Simulation summary

[HISS] Cu3Au-type VPt3: density of electronic states g(E) within roughly 0.2 eV on either side of the Fermi level = 0.349 states/eV per atom, DOS spin polarization near E_F = 47.03 %, maximum site-projected spin moment = 1.994 μ_B [observed: VPt3 (phase not stated): ordered moment 1 μB (for V, 1.7 K, atomically ordered)]
[HSE06+D3] CaOCl (C2/m, #12): theoretical direct band gap = 5.424 eV
[DFT (PBEsol)] LaPdGa (P-6m2, #187): Debye temperature (elastic) = 168.2 K
[DFT (PBEsol)] Cd2Zn4SeS5 (P1, #1): atomic volume = 21.4 Å³/atom
[vdW-DF3-opt2] CsAg2RhCl6 (R-3, #148) (remark: doubtful): hole effective mass (harmonic mean over directions) = 2.248 m_e
[DFT (PBEsol)] orthorhombic tridymite (SiO2) (C2221, #20): atomic volume = 15.3 Å³/atom [observed: volume 15.08 Å³/atom (diffraction)]
[DFT (PBEsol)] NaKH2 (R3m, #160) (remark: without LO-TO splitting): top zone-centre optical mode = 875 cm^-1
[r2SCAN meta-GGA] GdYBi (I4/mmm): density of electronic states g(E) within roughly 0.4 eV on either side of the Fermi level = 0.679 states/eV per atom, DOS spin polarization near E_F = 0.11 %, ω_max(Γ) of the simulation cell = 151.9 cm^-1, maximum site-projected spin moment = 7.760 μ_B
[optB88-vdW] VAu3 (Pm-3m): bulk modulus = 136 GPa
[SOGGA] FeCoTe2 (P-3m1, #164): density of electronic states g(E) within roughly 0.4 eV on either side of the Fermi level = 0.983 states/eV per atom, ω_max(Γ) of the simulation cell = 253.1 cm^-1
[HSE06 hybrid DFT] cinnabar HgTe: theoretical direct band gap = 1.502 eV [observed: HgTe (F-43m): band gap 0.0 eV (300 K)]
[DD-RSH-CAM] wolframite-type MgMoO4 (P2/c, #13): theoretical direct band gap = 5.125 eV [observed: MgMoO4 (C2/m): optical gap 4.97 eV (the energy at which the edge's Urbach tails converge, from 100 to 500 K, by optical absorption, on a single crystal)]
[SevenNet-l3i5 (machine-learned potential)] NbVRh2Pt2Zn2 (C222, #21): atomic volume = 14.9 Å³/atom
[MS0] ScInAlN3 (P-3m1, #164): effective mass of electrons = 0.46 m_e
[N12] Ca2YLuCo4Ge4 (C2/m): atomic volume = 17.5 Å³/atom
[HSE12s+SOC] ScPd5P (P4/mmm): theoretical energy gap = 0.00 eV